Computed values

We ran PBEsol on orthorhombic BiP3Se2Te4 (space group Imm2, No. 44) (under 4 GPa pressure) and found that its average volume per atom is 23 Å3/atom. We ran LDA on orthorhombic As2BaZn2 (space group Pnma, No. 62) (under uniaxial strain of +3% in the [100] direction) and found that its average volume per atom is 22 Å3/atom. In experiments on unstrained As2BaZn2 (Pnma), the volume is 23.19 Å³/atom (diffraction). We ran PBE on tetragonal ordered In0.75Ga0.25Se (space group I-42m, No. 121) and found that its average volume per atom is 28 Å3/atom. When tetragonal MgO6PbSn2 (space group P4/mmm, No. 123) is calculated with PBEsol, the average volume per atom is 13 Å3/atom. We ran PBEsol on orthorhombic AuCoFe3Pd (space group Amm2, No. 38) and found that its average volume per atom is 13 Å3/atom. When monoclinic AlGa2N4Y (space group Pm, No. 6) (under uniaxial strain of +0.8% in the [100] direction) is calculated with PET-OMat-S (machine-learned potential), the average volume per atom is 13 Å3/atom. When orthorhombic CaO2SeTi (space group Amm2, No. 38) (under 10 GPa pressure) is calculated with PBE, the average volume per atom is 15 Å3/atom. When trigonal AgCu6In5 (space group P3m1, No. 156) (under 4 GPa pressure) is calculated with MACE-MPA-0 (machine-learned potential), the average volume per atom is 17 Å3/atom. When orthorhombic N3NbTa2 (space group Imm2, No. 44) is calculated with r2SCAN, the average volume per atom is 11 Å3/atom. We ran SevenNet-l3i5 (machine-learned potential) on Hf2TiO6 (space group Immm) and found that its average volume per atom is 10 Å3/atom. We ran PBEsol on Cd3Zn3S5Se (space group Pmm2) (at 4 GPa) and found that its average volume per atom is 17 Å3/atom. When monoclinic Pd5Zn5Zr2 (space group Cm, No. 8) (biaxially strained by -1.6% in the (001) plane) is calculated with PBE, the average volume per atom is 16 Å3/atom. We ran PBE on Pb6OTe5 (space group C2/m) (-2.4% biaxial strain in the (001) plane) and found that its average volume per atom is 32 Å3/atom. We ran PBEsol on BiSi2NbO8 (space group I-4m2) and found that its average volume per atom is 12 Å3/atom. We ran LDA on tetragonal Ag2AlGaTe4 (space group I-4, No. 82) and found that its average volume per atom is 29 Å3/atom. We ran PBEsol on rhombohedral MgO6Si2Zn (space group R3, No. 146) (biaxially strained by +1% in the (10-10) plane) and found that its average volume per atom is 9 Å3/atom. We ran rev-vdW-DF2 on SnCdSeTe (space group Pm) and found that its average volume per atom is 28 Å3/atom. We ran MEAM (force field) on tetragonal Fe13Mn3 (space group P4/mmm, No. 123) (biaxially strained by -0.75% in the (001) plane) and found that its average volume per atom is 12 Å3/atom. We ran SevenNet-0 (machine-learned potential) on tetragonal HfO6Sr2Zr (space group P4/mmm, No. 123) and found that its average volume per atom is 14 Å3/atom. We ran PET-OMAD-S+D3(BJ) (machine-learned potential) on rhombohedral CdMgO6Sn2 (space group R3, No. 146) (under uniaxial strain of +4.5% in the [0001] direction) and found that its average volume per atom is 12 Å3/atom. We ran MACE-MPA-0+D3(BJ) (machine-learned potential) on trigonal ordered Sc0.5Al0.5N (space group P3m1, No. 156) and found that its average volume per atom is 12 Å3/atom. When trigonal Se (biaxially strained by +1% in the (0001) plane) is calculated with r2SCAN+rVV10, the average volume per atom is 27 Å3/atom. Measurements on unstrained Se (P3121) find a volume of 26.10 Å³/atom (diffraction). When monoclinic ordered CdTe0.5Se0.5 (space group Cm, No. 8) is calculated with PBE, the average volume per atom is 33 Å3/atom. We ran r2SCAN on tetragonal O4ScTa (space group P-4m2, No. 115) and found that its average volume per atom is 11 Å3/atom. We ran PET-OMAD-S (machine-learned potential) on orthorhombic O2SZn3 (space group Imm2, No. 44) (under 12 GPa pressure) and found that its average volume per atom is 13 Å3/atom. When monoclinic Li2NiS4Zr (space group P2/m, No. 10) is calculated with PBEsol, the average volume per atom is 16 Å3/atom. We ran LDA on α-PbO (space group P4/nmm) and found that its average volume per atom is 19 Å3/atom. When PbO (P4/nmm) is measured, the volume is 19.64 Å³/atom (diffraction). We ran PBE on tetragonal N2Sr2Zn (space group I4/mmm, No. 139) (biaxially strained by -1% in the (001) plane) and found that its average volume per atom is 19 Å3/atom. Experimentally, unstrained N2Sr2Zn (I4/mmm) has a volume of 19.24 Å³/atom (diffraction). When orthorhombic BaO9Sr2Zr3 (space group Cmmm, No. 65) is calculated with PBE, the average volume per atom is 15 Å3/atom. When Ni6Ge2P (space group P-62m) (-1% biaxial strain in the (0001) plane) is calculated with PBEsol, the average volume per atom is 11 Å3/atom. When rhombohedral BN is calculated with LDA, the average volume per atom is 9 Å3/atom. Experimentally, BN (F-43m) has a volume of 5.91 Å³/atom (diffraction). We ran PET-OMat-S (machine-learned potential) on SrScCu10 (space group P6/mmm) (+1.5% uniaxial strain along [0001]) and found that its average volume per atom is 15 Å3/atom.